Task: estimate the LDA result for alpha-tantalum hemicarbide (P-3m1, #164) (+0.8% (11-20) biaxial strain).
Answer: volume 14 Å³/atom
Measurements on unstrained Ta2C (P-3m1) find a volume of 13.77 Å³/atom (293 K, diffraction).

Q: What does PBEsol give for Pb₂Si₅C (Cmm2, #35) (same cell size and shape as Sn₂Si₅C)?
A: The density of states within about 0.2 eV of the Fermi level is 0.260 states/eV per atom.

Task: estimate the GLLB-SC result for double perovskite Ba₂ScNbO₆ (at a pressure of 4 GPa).
Answer: computed band gap 5.4 eV

Q: What does Tersoff (force field) give for zinc-blende Si₀.₅Ge₀.₅ (+3.6% [001]/[110] shear strain) (remark: without LO-TO splitting)?
A: The top optical phonon is 455 cm-1.
Experimentally, Si0.5Ge0.5 (diamond-type random alloy, Fd-3m) has a highest zone-centre phonon of 490 cm⁻¹ (film, 300 K, Raman scattering).